{"formula": "Ag6AsPO8", "sg": "P23", "xc": "vdW-DF", "average DOS within approximately ±0.4 eV of the Fermi level [states/eV per atom]": 0.058}
{"formula": "InGaO2", "sg": "P63/mmc", "xc": "rev-vdW-DF2", "ΔE_f [eV/atom]": -1.6}
{"formula": "CrPdOSe", "sg": "Pm", "xc": "PBEsol", "average DOS within approximately ±0.4 eV of the Fermi level [states/eV per atom]": 0.600, "largest single-site spin moment (m_max) [μ_B]": 2.351}
{"formula": "Pd4InGe", "sg": "P-6m2", "xc": "PBE", "ΔE_f [eV/atom]": -0.4}
{"formula": "Zr2Ti2Hf3Si5", "sg": "C2", "xc": "PBEsol", "V/N [Å³ per atom]": 17}
{"formula": "nickeline (nickel arsenide)", "sg": "P63/mmc", "case": "using the MnAs cell parameters", "xc": "PBE", "magnetic moment per atom [μB per atom]": 0.0}
{"formula": "ordered Cd0.2Zn0.8S", "sg": "R3m", "xc": "r²SCAN", "hole conductivity effective mass (directional harmonic mean) [m_e]": 0.591}
{"formula": "lead dibromide", "sg": "Cmce", "case": "under biaxial strain of -1% in the (001) plane", "xc": "GW (G₀W₀@LDA)", "calculated smallest direct gap [eV]": 3.805, "experiment": "unstrained PbBr2 (Pnma): band gap = 4.1 eV (8 K, two-photon excitation spectroscopy)"}
{"formula": "Al4C2Ge", "sg": "R3m", "xc": "LDA", "average DOS within approximately ±0.2 eV of the Fermi level [states/eV per atom]": 0.261}
{"formula": "SiCO4", "sg": "P2", "case": "under biaxial strain of -2.4% in the (010) plane", "xc": "WC", "calculated smallest direct gap [eV]": 6.659}
{"formula": "ZrSiO4", "sg": "I-4m2", "xc": "LDA", "remark": "doubtful", "m_e* [m_e]": 1.07}
{"formula": "WSSe", "sg": "P-3m1", "case": "under biaxial strain of -1.5% in the (0001) plane", "xc": "PBE+D3(BJ)", "strain perpendicular to the (0001) plane [%]": 0.537}
{"formula": "MgSiN2", "sg": "P3m1", "xc": "GW (G₀W₀@PBE)", "calculated smallest direct gap [eV]": 3.171, "experiment": "MgSiN2 (Pna21): smallest direct gap = 6.35 eV (film, optical transmittance)"}
{"formula": "ordered Sc0.5Ga0.5N", "sg": "P3m1", "case": "using the InGaN2 cell parameters", "xc": "PBEsol", "⟨d_NN⟩ [Å]": 2.017, "average nearest-neighbor distance at the 4-coordinate Sc site [Å]": 2.093}
{"formula": "MoSiC2", "sg": "P63mc", "case": "pressure: 5 GPa", "xc": "PBEsol", "unit cell dimension a [Å]": 3.062, "lattice parameter c [Å]": 11.06, "density [g/cc]": 5.474, "⟨d_NN⟩ [Å]": 1.912, "average nearest-neighbor distance at the 4-coordinate Mo site [Å]": 2.030}
{"formula": "Zr2FeBiTe2", "sg": "P-4m2", "xc": "PBEsol", "V/N [Å³ per atom]": 22}
{"formula": "Ga2AlAs2Sb", "sg": "I-4m2", "xc": "GW (G₀W₀@PBE)", "calculated energy band gap [eV]": 0.8}
{"formula": "chromium trichloride", "case": "freestanding sheet, using the CrBr3 cell parameters", "xc": "PBEsol", "electron affinity (EA) [eV]": 5.2}
{"formula": "VTiSi2", "sg": "P21/m", "xc": "PBE", "ΔE_f [eV/atom]": -0.6}
{"formula": "vanadyl molybdate", "sg": "I4mm", "xc": "revPBE", "remark": "doubtful: it includes the strain energy of another functional's geometry", "ΔE_f [eV/atom]": -1.9}
{"formula": "MgAl2O4 spinel", "sg": "Fd-3m", "case": "-1.5% biaxial strain in the (001) plane", "xc": "PBEsol", "static ε_r": 8, "experiment": "unstrained MgAl2O4 (spinel, Fd-3m): static permittivity = 8.6 (ceramic, plasma-sprayed free-standing coating, at 10 kHz)"}
{"formula": "Bi5SbSe4Te5", "sg": "Cm", "case": "biaxially strained by +2.4% in the (001) plane, cell otherwise fixed", "xc": "GFN1-xTB (tight binding)", "strain energy [meV per atom]": 9.172, "mean in-plane stress (negative in compression) [GPa]": 2.011}
{"formula": "wurtzite indium(III) arsenide", "sg": "P63mc", "case": "under biaxial strain of -2% in the (0001) plane", "xc": "HSE06", "calculated smallest direct gap [eV]": 0.538, "experiment": "InAs (wurtzite, P63mc): band gap = 0.44 eV (nanostructure, 300 K, polarized photocurrent spectroscopy)"}
{"formula": "HfO2", "sg": "P42/nmc", "xc": "HSE03", "calculated smallest direct gap [eV]": 6.136, "experiment": "HfO2 (monoclinic, P21/c): smallest direct gap = 5.61 eV (powder, 300 K, diffuse reflectance)"}